* In3GaAlSb5 [R3m]: DFT-PBEsol bulk modulus 46 GPa
* CdLaYAl [F-43m]: MACE-MPA-0 (machine-learned potential) bulk modulus 51 GPa
* α-Sr₂VO₄, biaxial ε∥ = +3%, (001) plane: DFT-r2SCAN lattice constant a 3.907 Å, density 5.104 g/cm³, mean distance to the nearest neighbour 2.097 Å, longest distance from Sr to its first shell of neighbours 2.768 Å [measured: unstrained Sr2VO4 (K2NiF4 type, I4/mmm): a = 3.834, c = 12.587 Å (200 K, neutron powder diffraction)]
* NaCa2SbO [P4/mmm]: DFT-r2SCAN density 3.761 g/cm³, mean distance to the nearest neighbour 2.553 Å, lattice constant a 4.783 Å, lattice constant c 4.648 Å, mean distance from the Sb site to its 12 nearest neighbours 3.351 Å
* NbPtGa [F-43m, no. 216]: DFT (LDA) volume 17.5 Å³ per atom
* ordered In₀.₆Ga₀.₄P₀.₄As₀.₆ [C2, no. 5]: DFT-PBEsol (remark: without LO-TO splitting) highest zone-center phonon frequency 341 cm⁻¹
* FeSi [Pm-3m, no. 221]: DFT (LDA) (remark: doubtful) mean Fermi velocity 1.751 10⁵ m/s
* cubic CsYbCl₃, +1.6% axial strain in the [110] direction: DFT-PBEsol (remark: doubtful) mean distance to the nearest neighbour 2.862 Å, shortest distance from Cs to its first shell of neighbours 3.710 Å, longest distance from Cs to its first shell of neighbours 3.802 Å
* Cu2Bi2O2SSe [P4mm]: r2SCAN+D3(BJ) formation energy -0.78 eV per atom
* KLaTe₂ [R-3m, no. 166]: DFT-r2SCAN static dielectric constant 11.9
* Pb₃GeS₃Se [R3m, no. 160]: DFT-r2SCAN mean electron effective mass 0.19 electron masses
* Rb₂TlAsO₄ [Imm2, no. 44]: DFT-PBEsol shear modulus (Hill average) 13.34 GPa, Young's modulus (Hill average) 34.34 GPa, Poisson's ratio (Hill average) 0.287, longitudinal speed of sound in a polycrystal 2.898 km/s, transverse speed of sound in a polycrystal 1.584 km/s
* V2PdN [R-3m]: DFT-r2SCAN volume 11.6 Å³ per atom
* CsAlSe3 [Cc], -0.8% biaxial strain in the (001) plane: DFT-HSE06 calculated smallest direct gap 2.917 eV
* SiSn [Cm]: DFT-HSE06 formation energy 0.43 eV per atom
* Gd3GaO6 [Cm]: SevenNet-0 (machine-learned potential) formation energy -2.96 eV per atom
* NbFe₄Pd [F-43m, no. 216]: PBEsol+DMFT largest lasting moment of a d shell in the paramagnet 1.425 μB, largest instantaneous moment of a d shell 2.213 μB, mass enhancement of the quasiparticles 3.311
* B₄N₂PAs [R3m, no. 160], +1.6% axial strain in the [11-20] direction: mBEEF calculated band gap 0.39 eV
* Ag₂Bi₂O₂SSe [P4mm, no. 99]: rVV10 mean electron effective mass 0.19 electron masses
* LiNi₂P₂ [I4/mmm, no. 139], biaxial ε∥ = +4.5%, (001) plane: DFT-r2SCAN lattice constant a 3.908 Å, lattice constant c 8.836 Å, density 4.585 g/cm³, mean distance to the nearest neighbour 2.364 Å, shortest distance from P to its first shell of neighbours 2.184 Å, longest distance from P to its first shell of neighbours 2.251 Å [measured: unstrained LiNi2P2 (I4/mmm): a = 3.764, c = 9.202 Å (diffraction)]
* ordered Hg₀.₂₅Cd₀.₇₅Te [Amm2, no. 38]: DFT-PBEsol (remark: without LO-TO splitting) highest zone-center phonon frequency 148 cm⁻¹
* W₂GaC [R3m, no. 160], (0001) in-plane biaxial strain of +2.4%, no out-of-plane cell relaxation: DFT-HSE06 density of states within about 0.2 eV of the Fermi level 0.458 states/eV per atom, mean Fermi velocity 6.182 10⁵ m/s, energy relative to the unstrained cell 22.03 meV/atom, mean in-plane stress, positive in tension 10.56 GPa
* Pt2AlGe [Pmc21]: PET-OMAD-S (machine-learned potential) formation energy -0.74 eV per atom
* K₆B₂SbAsP₂ [P1, no. 1]: DFT-r2SCAN density 2.255 g/cm³, mean distance to the nearest neighbour 2.509 Å, lattice constant a 6.610 Å, lattice constant b 6.715 Å, lattice constant c 9.201 Å, mean distance from P to its nearest neighbour 1.756 Å
* CeNI [P4/nmm, no. 129]: r2SCAN+D3(BJ) formation energy -1.90 eV per atom
* TiSiC2 [P-4m2], -2% uniaxial strain along [001]: evGW0@r2SCAN calculated smallest direct gap 1.033 eV
* Hg3ZnS3Se [P3m1]: DFT-r2SCAN formation energy -0.38 eV per atom
* KHF2 [R-3m]: r2SCAN+D4 volume 16.9 Å³ per atom [measured: KHF2 (I4/mcm): volume 13.68 Å³/atom (diffraction)]
* sinoite (Si₂N₂O): SevenNet-0 (machine-learned potential) formation energy -1.69 eV per atom [measured: formation enthalpy -888 kJ/mol (powder, 298.15 K, Knudsen-cell mass spectrometry)]
* ZnSiN₂ [I-42d, no. 122], biaxial ε∥ = +2%, (110) plane: DFT (LDA) calculated band gap 3.11 eV
* wurtzite InAs [P6₃mc, no. 186], -1% axial strain in the [11-20] direction: DFT-r2SCAN (remark: doubtful: the gap is so narrow that the bands may be crossed or inverted) calculated band gap 0.11 eV [measured: InAs (wurtzite, P63mc): band gap 0.48 eV (nanostructure, 10 K, polarized photocurrent spectroscopy)]
* ZrTiWSi₆ [P2, no. 3]: DFT-r2SCAN density of states within about 0.2 eV of the Fermi level 0.241 states/eV per atom